First-principles data

formula; symmetry; case; method; remark; result; experiment
Hf2 Pb3 S7; I4/mmm; -; GGA-PBEsol; -; hole eff. mass (directional harmonic avg.) 0.855 m0; -
Hf2FeNi9; P4/mmm; -; r²SCAN; -; heat of formation -0.34 eV atom⁻¹; -
Cl1 Fe1 Mo1 O4; P4/nmm; -; HSE; -; "calculated smallest direct gap 3.516 eV; largest single-site spin moment (m_max) 4.109 Bohr magnetons"; -
HfWS4; C2/m; -; GGA-PBEsol; -; calculated band gap 0.00 eV; -
SrPdAl3; I4mm; -; HSE; without LO-TO splitting; top zone-centre optical mode 287 cm^-1; -
Pt3 Ta2; Immm; -; r²SCAN; -; "crystal density 19.58 g cm⁻³; mean nearest-neighbour distance 2.774 Å; lattice parameter a 2.808 Å; length of lattice vector b 4.000 Å; lattice parameter c 14.30 Å; mean distance between the tantalum site and the 12 closest atoms 2.839 Å"; -
In3GaS4; Cm; -1% biaxial strain in the (100) plane; r2SCAN+D3(BJ); -; "hole eff. mass (directional harmonic avg.) 0.388 m0; total energy per atom referenced to zero strain 1.835 meV atom⁻¹; average in-plane stress (σxx + σyy)/2 (tensile > 0) -1.130 GPa"; -
C8H7Cl4N2O2; P21/m; at 1.5 GPa; LDA; -; density of states within about 0.4 eV of the Fermi energy 0.039 states/eV per atom; -
Cd4S3Se; Pmm2; -; r2SCAN+rVV10; -; heat of formation -0.60 eV atom⁻¹; -
Fe5 Hf1; F-43m; +2% biaxial strain in the (001) plane, other dimensions held; LDA; -; "density of states within about 0.2 eV of the Fermi energy 1.090 states/eV per atom; spin polarization near the Fermi level -25.92 %; largest single-site spin moment (m_max) 2.745 Bohr magnetons; magnetocrystalline anisotropy K per atom (K > 0 for an easy axis) -0.010 meV atom⁻¹; volumetric magnetocrystalline anisotropy Kmc (positive for easy axis, negative for easy plane) -0.134 MJ/m³; orbital moment m_orb of the most strongly magnetic element 0.065 Bohr magnetons"; -
Cu3Se2; R32; +2.4% biaxial strain in the (0001) plane; HSE; -; density of states within about 0.2 eV of the Fermi energy 0.518 states/eV per atom; -
Bi2 Cr2 Ra1; I4/mmm; +2% biaxial strain in the (110) plane; HSE; -; magnetic moment 0.00 Bohr magnetons per atom; -
Ag1 Cu1 Ni1 Pt1 Ti4; Pmm2; -; SOGGA; -; magnetic moment 0.04 Bohr magnetons per atom; -
Cu2 Ni7; C2/m; -; r²SCAN; -; "density of states within about 0.2 eV of the Fermi energy 1.080 states/eV per atom; spin polarization near the Fermi level -71.69 %; largest single-site spin moment (m_max) 0.712 Bohr magnetons"; -
ordered MgYRh₂Sn₀.₅Si₁.₅; C2/m; -; HISS; -; density of states within about 0.4 eV of the Fermi energy 0.336 states/eV per atom; -
PbTaO3; Pm-3m; -; r²SCAN; -; "crystal density 10.84 g cm⁻³; mean nearest-neighbour distance 2.197 Å; lattice parameter a 4.058 Å; mean distance between the lead site and the 12 closest atoms 2.869 Å"; -
α-Mg2P2O7; P21/c; -; GGA-PBEsol; -; "ε∞ (isotropic average) 2.747; static refractive index n(0) averaged over directions 1.657"; refractive index 1.602
ordered PbS₀.₅Te₀.₅; R3m; -0.5% biaxial strain in the (0001) plane; GGA-PBEsol; -; "hole eff. mass (directional harmonic avg.) 0.112 m0; total energy per atom referenced to zero strain 0.351 meV atom⁻¹; average in-plane stress (σxx + σyy)/2 (tensile > 0) -0.364 GPa"; -
Ca1 I6 In1 Pb1 Tl1; R3; -; HSE; -; electron effective mass m* 0.72 m0; -
Al2 Co1 Cu3 Hf2; P3m1; +0.8% uniaxial strain along [11-20]; r2SCAN+rVV10; -; calculated band gap 0.00 eV; -
O9 Sr3 Ti2 Zr1; Cmmm; at 6 GPa; B3LYP; -; calculated smallest direct gap 4.413 eV; -
ordered GaP₀.₆As₀.₄; C2; +1.12% shear strain between [010] and [001]; M05-2X; -; calculated smallest direct gap 4.526 eV; GaP0.6As0.4 (alloy, F-43m): smallest direct gap 2.16 eV (polycrystal, 1e+17 carriers per cm³, 300 K, electroreflectance)
Si; P43212; -; GGA-PBEsol; -; volume 17.9 Å³/atom; Si (Fd-3m): volume 20.02 Å³/atom (298 K, diffraction)
ordered Sc₀.₁₂₅Al₀.₇₅Ga₀.₁₂₅N; P3m1; -; SevenNet-0+D3(BJ) (machine-learned potential); -; "Hill-averaged shear modulus GH 87.97 GPa; VRH-averaged elastic modulus E 229.8 GPa; elastic tensor component C11 330.9 GPa; elastic tensor component C12 149.6 GPa; elastic tensor component C13 120.9 GPa; elastic tensor component C33 335.8 GPa"; -